formula, space group, case, theory, result, experiment
bcc Fe, Im-3m, "Li substituting for Fe, 6.25% Li", PBE, mean density of states in a window of roughly ±0.4 eV centred on E_F 0.979 states/eV per atom; electron spin polarization in an energy window around E_F 9.76 %; total magnetization of the cell 33.15 μ_B; largest atomic spin magnetic moment 2.337 μ_B, -
copper silver bromide CuAgBr2, "P-4m2, No. 115", -, vdW-DF-cx, atomic volume 26.0 Å3/atom, -
Ni-Al compound Ni3Al4, "C2/m, No. 12", "(001) surface, 9.1 Å thick", EAM (force field), surface energy per unit area 1.64 J/m2, -
gamma-GaSe, R3m, -, r2SCAN+D3(BJ), atomic volume 24.5 Å3/atom, GaSe (P63/mmc): volume 24.24 Å³/atom (diffraction)